Computed values

Compound	Symmetry	measured	Functional	V/N [A^3/atom]
cubic CsPbBr3	Pm-3m	volume 40.45 Å³/atom (diffraction)	PET-OMat-S (machine-learned potential)	43.3